Calculated properties

Crystal  Space group  Case  Functional  Remark  Theoretical band gap [eV]  lab value
SiGeC14  Imm2  -0.75% biaxial strain in the (100) plane  WC  -  1.62  -
Ga$_{5}$P$_{2}$As$_{2}$Sb  #8  -4.5% biaxial strain parallel to (001), zero out-of-plane strain  PBE  -  0.54  -
SnPbO$_{2}$  #99  -  r²SCAN+rVV10  -  0.74  -
Na$_{2}$KPS$_{4}$  #121  in the KAg$_{2}$PS$_{4}$ lattice  HSE06@PBE  -  3.83  -
Al$_{2}$GaP$_{2}$As  #8  (001) plane strained biaxially by +1%  PBE  -  1.46  -
ZrTiSe$_{3}$Te  #11  in the HfZrSe$_{3}$Te lattice  PBE+D3(BJ)  -  0.00  -
zinc-blende ZnTe  -  -  HSE06  -  1.97  band gap 2.25 eV (zinc blende)
BeGeBi$_{2}$  #160  -  HSE06  -  0.00  -
ZnCdMg$_{2}$O$_{4}$  #123  uniaxially strained by -1% along [110]  HSE06@PBE  -  1.67  -
ordered Hf$_{0.5}$Zr$_{0.5}$O$_{2}$  #4  -  PBE0@PBE  -  6.42  -
Sn$_{3}$TiS$_{8}$  #6  (001) plane strained biaxially by +0.8%  PBE+D3(BJ)  -  0.00  -
zirconium silicate  #13  -  HSE06@PBE  -  5.47  ZrSiO4 (I41/amd): band gap 7.1 eV (estimate from synchrotron-excited luminescence spectra)
AuLiO  #139  -  PBE  -  0.99  -
FeCa$_{2}$O$_{3}$Cl  -  2D slab, ε$_{biax}$ = -2% in plane  PBE  -  0.00  -
CuAl  Fd-3m  -  PBEsol  -  0.00  CuAl (C2/m): band gap 0 eV (metallic, no gap)
ordered Mg$_{0.4}$Cd$_{0.6}$O  #44  -  HSE03  -  1.68  -
purple plague (AuAl$_{2}$)  -  uniaxially strained by -0.8% along [001]  PBEsol  -  0.00  unstrained AuAl2 (Fm-3m): band gap 0 eV (a metal, no gap)
TiPS$_{3}$  #12  -  r²SCAN+rVV10  -  0.00  -
Hg$_{2}$LiSi$_{2}$  #127  -  rSCAN  -  0.00  -
SbBO$_{3}$  #11  -  PBEsol+D3(BJ)  -  3.51  -
NaBiGe2P4  I-4  -  HSE06@PBE  -  0.44  -
ordered GeS$_{1.75}$Se$_{0.25}$  #156  (0001) plane strained biaxially by +3%  PBE+D3  doubtful: the gap is so narrow that the bands may be crossed or inverted  0.10  -
ordered WS$_{0.75}$Se$_{1.25}$  #8  40% unlike-species pairs, Cm ordering  PBE0@PBE  -  2.05  -
Li$_{7}$AuO$_{4}$  #166  -  LDA  -  2.50  -